## CsCl-type GaIr in Pm3̄m, no. 221
r2SCAN meta-GGA results
formation energy from the elements: -0.4 eV per atom
experimental value: formation enthalpy = -86.6 kJ/mol (298 K, direct synthesis calorimetry)

## WBa₃O₆ in Fm3̄m, no. 225
r2SCAN meta-GGA results
formation energy from the elements: -2.8 eV per atom

## NbIO₆ in R3̄, no. 148
r2SCAN+rVV10 results
formation energy from the elements: -1.4 eV per atom

## NbOCl2F in Cmcm
r2SCAN+rVV10 results
formation energy from the elements: -2.4 eV per atom

## Ga₃NiLa₂ in P6/mmm, no. 191
r2SCAN meta-GGA results
formation energy from the elements: -0.6 eV per atom

## Pd₂ThGe₂ in I4/mmm, no. 139
r2SCAN meta-GGA results
formation energy from the elements: -0.8 eV per atom

## AsClF₄ in P1, no. 1
r2SCAN+rVV10 results
formation energy from the elements: -1.9 eV per atom

## Mo₃Sc in Pm3̄n, no. 223
r2SCAN meta-GGA results
formation energy from the elements: 0.2 eV per atom

## Er₂Na₃Cl₉ in R32, no. 155
r2SCAN meta-GGA results
formation energy from the elements: -2.4 eV per atom

## ThPoO in P4/nmm, no. 129
r2SCAN meta-GGA results
formation energy from the elements: -2.7 eV per atom

## melilite-type ZnBa₂Ge₂O₇
r2SCAN meta-GGA results
formation energy from the elements: -2.4 eV per atom

## AcTlGe in Imma
r2SCAN meta-GGA results
formation energy from the elements: -0.5 eV per atom

## BeCsPS₄ in I4̄, no. 82
r2SCAN+rVV10 results
formation energy from the elements: -1.0 eV per atom

## Be₄AuRh₅ in P4/mmm, no. 123
r2SCAN meta-GGA results
formation energy from the elements: -0.5 eV per atom

## Zr5CuSb3 in P63/mcm
r2SCAN meta-GGA results
formation energy from the elements: -0.8 eV per atom

## PaON in P4/nmm, no. 129
r2SCAN+D4 results
formation energy from the elements: -3.1 eV per atom

## KCdPO4 in Cc
r2SCAN meta-GGA results
formation energy from the elements: -2.2 eV per atom

## YOBr in P4/nmm, no. 129
rev-vdW-DF2 results
formation energy from the elements: -3.1 eV per atom

## TaPt5Si in P4/mmm
r2SCAN meta-GGA results
formation energy from the elements: -0.8 eV per atom

## VDyO₄ in P6₂22, no. 180
GGA-PBEsol results
formation energy from the elements: -3.0 eV per atom

## TiBiO₃Br in C2/m, no. 12
optB86b-vdW results
formation energy from the elements: -2.2 eV per atom

## SnI2 in R-3m
rev-vdW-DF2 results
formation energy from the elements: -0.5 eV per atom
experimental value: SnI2 (C2/m): formation enthalpy = -34.4 kcal/mol (298 K)

## AcCsO₂ in P3̄m1, no. 164
r2SCAN+rVV10 results
formation energy from the elements: -2.7 eV per atom

## Li₅O₃H in Cm, no. 8
r2SCAN meta-GGA results
formation energy from the elements: -1.8 eV per atom